Calculated properties

Task: estimate the PET-MAD-S 1.6 (machine-learned potential) result for In3GaSb2As2 (Pmm2).
Answer: bulk modulus K 50 GPa

Task: estimate the r²SCAN result for Cs5Fe2MnO6 (No. 122).
Answer: magnetization M 0.9 μB/atom

Q: What does PBE0 give for ordered Hg0.5Zn0.5Te (No. 156)?
A: The calculated band-gap energy is 1.5 eV.

Q: What does r²SCAN give for HfSnO4 (No. 65) (+2% (001) biaxial strain)?
A: The calculated E_g (direct) is 2.620 eV.

Q: What does GGA-PBEsol give for ordered Hf0.75Zr0.25N (No. 12)?
A: The volume per atom is 11 A^3/atom.

Q: What does LDA give for Pb4SSeTe2 (Pm)?
A: The volume per atom is 30 A^3/atom.

Q: What does PBE+U give for NaLuNi6O8 (No. 1)?
A: The maximum spin magnetic moment on a single atom is 1.670 μ_B.

Q: What does GGA-PBE give for orthorhombic NiGe (Pnma) (remark: without LO-TO splitting)?
A: The ω_max(Γ) is 261 1/cm.

Q: What does r²SCAN+rVV10 give for t-Se (uniaxial strain ∥ [11-20]: -2.25%) (remark: doubtful: it relaxed to a cell whose proportions differ from the given one's by over 8%)?
A: The m_e* is 0.20 m0.

Task: estimate the PET-OMAD-S (machine-learned potential) result for In2AlPAs2 (No. 156).
Answer: Voigt–Reuss–Hill shear modulus 29.42 GPa, Young's modulus E in the Hill approximation 76.09 GPa, elastic stiffness constant C11 106.5 GPa, elastic stiffness constant C12 41.08 GPa, elastic stiffness constant C13 35.11 GPa and elastic stiffness constant C33 116.8 GPa

Task: estimate the GW (G₀W₀@LDA) result for wurtzite Si0.5Ge0.5.
Answer: calculated E_g (direct) 0.850 eV

Task: estimate the vdW-DF2 result for GePSe3 (No. 14).
Answer: calculated band-gap energy 1.3 eV

Q: What does MACE-MPA-0 (machine-learned potential) give for RuCo3PdSi10 (Imm2)?
A: The bulk modulus K is 167 GPa.

Q: What does GGA-PBEsol give for a freestanding sheet of ScGe2SbS5 (+1% equibiaxial in-plane strain) (remark: doubtful)?
A: The electron affinity χ is 5.7 eV.

Q: What does GGA-PBEsol give for PbSnSSe (No. 160)?
A: The cell length a is 4.182 angstrom, the c-axis lattice parameter is 20.48 angstrom, the density ρ is 7.016 g/cm3 and the mean nearest-neighbour (NN) spacing is 2.921 angstrom.

Q: What does GGA-PBE give for Zr2CrCN2 (No. 164)?
A: The ΔE_f is -1.0 eV/atom.

Task: estimate the HSE06@PBE result for In2GaAlS6 (No. 8) (+1% (010) biaxial strain).
Answer: calculated band-gap energy 1.9 eV

Q: What does PBEsol+U give for FePI (No. 31) (remark: without LO-TO splitting)?
A: The ω_max(Γ) is 374 1/cm.

Task: estimate the GFN1-xTB (tight binding) result for Chevrel-phase NaMo6Se8.
Answer: volume per atom 20 A^3/atom
In experiments on NaMo6Se8 (R-3), the volume is 20.66 Å³/atom (300 K, diffraction).

Task: estimate the PET-OMAD-S (machine-learned potential) result for Lu3ZrSe4 (No. 221).
Answer: ΔE_f -1.4 eV/atom

Task: estimate the r²SCAN result for Na2TaNbO6 (No. 146) (+2% biaxial (0001) strain at constant perpendicular cell length).
Answer: calculated E_g (direct) 3.154 eV

Q: What does GGA-PBE give for CdHgSeTe (No. 156) (-3% (0001) biaxial strain)?
A: The ΔE vs. the undeformed cell is 13.63 meV per atom and the half-trace of the in-plane stress tensor (compression negative) is -2.165 GPa.

Task: estimate the r²SCAN+rVV10 result for Ga4PBi2Sb (No. 121).
Answer: volume per atom 27 A^3/atom

Q: What does GGA-PBEsol give for Sn2GeSe3 (P-3m1)?
A: The volume per atom is 24 A^3/atom.

Q: What does GGA-PBEsol give for Ta2Nb2CN3 (No. 139) (+3% (001) biaxial strain)?
A: The electronic DOS in a window of about ±0.2 eV centered on the Fermi energy is 0.473 states/eV per atom, the ΔE vs. the undeformed cell is 43.94 meV per atom and the half-trace of the in-plane stress tensor (compression negative) is 20.68 GPa.

Q: What does PET-OMat-S (machine-learned potential) give for HCrSe2 (No. 63) (remark: without LO-TO splitting)?
A: The ω_max(Γ) is 930 1/cm.

Q: What does rVV10 give for Sn2ZrMo2S10 (No. 164)?
A: The volume per atom is 21 A^3/atom.

Task: estimate the GGA-PBE result for Zn3CSe (No. 156).
Answer: electronic DOS in a window of about ±0.2 eV centered on the Fermi energy 0.081 states/eV per atom

Task: estimate the rev-vdW-DF2 result for Al2PSb (P-4m2).
Answer: lowest optical phonon frequency at Γ (imaginary shown as negative) 97.17 1/cm

Q: What does GGA-PBE give for ordered Hf0.5Zr0.5O2 (No. 115)?
A: The ε_s is 138.
In the lab, Hf0.5Zr0.5O2 (alloy, mixed orthorhombic/tetragonal) shows a static permittivity of 61 (298 K, 10 nm ALD film, oxygen-deficient (0.1 s ozone dose), 1 kHz, zero bias, small-signal capacitance).

Q: What does PBE+D3(BJ) give for Cd5ZnS6 (No. 146) (-3% (0001) biaxial strain)?
A: The m_e* is 0.14 m0.

Task: estimate the PET-OMAD-S (machine-learned potential) result for GaSb (No. 186) (with the lattice vectors of InSb) (remark: without LO-TO splitting).
Answer: ω_max(Γ) 167 1/cm
In the lab, unstrained GaSb (zinc blende, F-43m) shows a highest zone-centre phonon of 225.6 cm⁻¹ (Raman scattering).